DFT results

- Rb2MnCl6 in Fm-3m, I substituting for Cl, 1 in 24: SCAN calculated widest band gap in the vicinity of the Fermi level 0.918 eV, calculated HOMO-LUMO gap 0.918 eV
- BaIr2Ga9 in P6/mmm, Ru substituting for Ir, 1 in 4: HSE06 electronic DOS in a window of about ±0.4 eV centered on the Fermi energy 0.153 states/eV per atom
- Mg₂CuInS₄ in I4̄2m, no. 121, point defect Cd_Cu, 1/4 substitution: HSE06 calculated widest band gap in the vicinity of the Fermi level 2.010 eV, calculated HOMO-LUMO gap 0.000 eV
- Ti5Mo3Al4N4 in P3m1: LDA electronic DOS in a window of about ±0.4 eV centered on the Fermi energy 0.547 states/eV per atom
- FePd₂Au in P4/mmm, no. 123, (1 1 0) facet, film 5.9 angstroms in thickness: r²SCAN specific surface energy 1.6 J/m^2
- wolframite-type ScNbO4 in P2/c, Ru substituting for Sc, 1 in 4: HSE06 calculated widest band gap in the vicinity of the Fermi level 2.184 eV, calculated HOMO-LUMO gap 2.184 eV, net spin magnetization integrated over the cell 1 Bohr magnetons, maximum atom-resolved spin moment 0.727 Bohr magnetons; vs expt.: ScNbO4 (P2/c): optical gap = 4.8 eV (from a fit with excitons, not a Tauc plot, at room temperature, by diffuse reflectance, on a powder)
- Hf₂Ge in P6̄2m, no. 189, point defect Zr_Hf (11-fold site), 1/18 substitution: OFR2 electronic DOS in a window of about ±0.4 eV centered on the Fermi energy 0.512 states/eV per atom
- nickel(III) fluoride in R3̄, no. 148: PBEsol volume 11 Å3/atom
- Cu₂NiAlTe₄ in I4̄2m, no. 121: LDA electronic DOS in a window of about ±0.4 eV centered on the Fermi energy 0.684 states/eV per atom
- Ta₂W₃TiC₆ in P4mm, no. 99: r²SCAN electronic DOS in a window of about ±0.4 eV centered on the Fermi energy 0.385 states/eV per atom
- Ga8P6AsSb in Amm2, neutral Ga-on-P antisite (site 3 of 3), 32-atom cell: r²SCAN mean radial shift ⟨Δr⟩ of the defect's first neighbours (negative if inward) 0.051 angstrom, max. displacement of host atoms 0.120 angstrom
- ordered CdSe₀.₈Te₀.₂ in I4̄, no. 82, point defect v_Se×, relative to the pure elements, supercell of 30 atoms: SevenNet-0+D3(BJ) (machine-learned potential) defect formation enthalpy ΔHf 2.6 eV
- Li₂TlCl₃ in Immm, no. 71, (0 1 0) facet, film 10.2 angstroms in thickness: HSE06 average distance from each atom to its closest neighbor 2.523 angstrom, film thickness measured between the outermost atomic centers 8.061 angstrom, shortest interatomic distance 2.363 angstrom
- RbLiZnO₂ in C2/m, no. 12: BEEF-vdW (remark: doubtful: it includes the strain energy of another functional's geometry) formation enthalpy -1.6 eV/atom
- ordered YGa₁.₅Al₁.₅ in R3̄m, no. 166: HSE06 calculated band gap Eg 0.0 eV
- Au3In2Bi in Cmcm, (010) surface, 11.5 Å film: r²SCAN electronic DOS in a window of about ±0.2 eV centered on the Fermi energy 0.357 states/eV per atom